r2SCANh run on BiF3 [P63/mmc], at 2.5 GPa finished: computed smallest direct gap = 6.768 eV, median energy of the optical transitions = 9.253 eV
r2SCAN meta-GGA run on Sr8Ir4Fe3Co [R3m] finished: formation energy = -0.15 eV per atom
PET-MAD-S 1.6 (machine-learned potential) run on P2WO6 [C2/m] (remark: without LO-TO splitting) finished: highest zone-center phonon = 1293 cm⁻¹
r2SCAN meta-GGA run on WTeO6 [Cmmm], +0.8% biaxial strain in the (100) plane finished: volume = 14.8 Å³ per atom
r2SCAN+D3(BJ) run on C12H12CrO6 [R3], at 1 GPa finished: volume = 9.1 Å³ per atom; vs experiment: C12H12CrO6 (R3) at ambient pressure: volume = 10.30 Å³/atom (293 K, diffraction)
SevenNet-l3i5 (machine-learned potential) run on CdSnO3 [R-3], R-3 ordered phase, 62% dissimilar pairs finished: energy relative to the R-3 order with 25% unlike pairs = 127.8 meV/atom
PET-OMat-S (machine-learned potential) run on V3Rh [Pm-3n] finished: formation energy = -0.32 eV per atom
HISS run on Al2ZrO5 [Cmcm] finished: volume = 11.0 Å³ per atom
DFT (PBEsol) run on Mg6WO8 [Fm-3m] finished: formation energy = -2.50 eV per atom
r2SCAN meta-GGA run on CuNb2O6 [C2/m] (remark: not the ground state) finished: largest spin moment on one atom = 0.699 μB
r2SCAN meta-GGA run on ordered Mo0.25W0.75Rh2 [P-1] finished: density = 14.29 g/cm³, mean distance to the nearest neighbour = 2.692 Å, lattice constant a = 5.505 Å, lattice constant b = 8.450 Å, lattice constant c = 8.450 Å
HSE06 hybrid DFT run on In2TaPO8 [Cmmm], at 6 GPa finished: computed band gap = 2.97 eV
WC+U run on CaMnF6 [Fm-3m] finished: largest spin moment on one atom = 2.663 μB
HSE06 hybrid DFT run on PdCrS4 [P2/m] finished: magnetic moment = 0.42 μB per atom
DFT-LDA run on CaFe5 [P6/mmm] (remark: doubtful: it includes the strain energy of another functional's geometry) finished: formation energy = 0.34 eV per atom
MACE-MPA-0 (machine-learned potential) run on Hg3ZnSe3Te [Pm] finished: formation energy = -0.31 eV per atom
HSE06 hybrid DFT run on SrTa7O9 [P4/mmm] finished: lowest optical phonon at the zone centre (negative if imaginary) = 40.20 cm⁻¹
HSE06 hybrid DFT run on Cd2Al2SiGeO8F2 [C2], -2.4% [010] uniaxial strain, lateral dimensions fixed finished: computed smallest direct gap = 4.646 eV, energy relative to the unstrained cell = 6.447 meV/atom, uniaxial stress, positive in tension = -7.990 GPa
DFT (PBEsol) run on PuCo2 [Fd-3m] (remark: doubtful) finished: density = 14.51 g/cm³, mean distance to the nearest neighbour = 2.587 Å, lattice constant a = 6.920 Å, mean distance from the Co site to its 6 nearest neighbours = 2.446 Å; vs experiment: density = 13.35 g/cm³ (Cu2Mg type, X-ray), a = 7.095 Å (MgCu2 type)
DFT (PBEsol) run on Sr2PtGe [R3m] finished: formation energy = -0.71 eV per atom
r2SCAN meta-GGA run on Au2SnBi [Pmma] finished: energy relative to the Pmmn order = 24.70 meV/atom
MACE-MPA-0 (machine-learned potential) run on CsLaIn2Cl6 [R3] finished: lowest optical phonon at the zone centre (negative if imaginary) = 31.63 cm⁻¹
HSE06 hybrid DFT run on SrPt4Sb6 [C2/c] (remark: doubtful: the gap is so narrow that the bands may be crossed or inverted) finished: computed smallest direct gap = 0.324 eV
DFT (PBEsol) run on TaTiIr10 [Pmmm] finished: density of states within about 0.4 eV of the Fermi level = 0.747 states/eV per atom